Within PBEsol, TiSiC2 (R3m) is found to have a calculated max. energy gap near EF of 1.224 eV and a calculated HOMO-LUMO gap of 1.224 eV. Measurements on Cu2HgSnSe4 (I-42m) find a = 5.829 Å (powder X-ray diffraction). stannite Cu2HgSnSe4 (I-42m) was studied in r2SCAN, where its a equals 5.864 angstrom and its lattice parameter c equals 11.48 angstrom. As measured, the (110) surface of InP (F-43m) has a surface energy of 0.86 J/m² ((110) face, fracture surface energy). A (110)-oriented surface of zinc-blende InP (16.6 Å thick layer) was studied in vdW-DF2 (remark: doubtful: it includes the strain energy of another functional's geometry), where its surface formation energy equals 0.61 J/m². Within PBEsol, VN (vanadium nitride) (Fm-3m) is found to have an electronic DOS in a window of about ±0.4 eV centered on the Fermi energy of 0.755 states/eV per atom.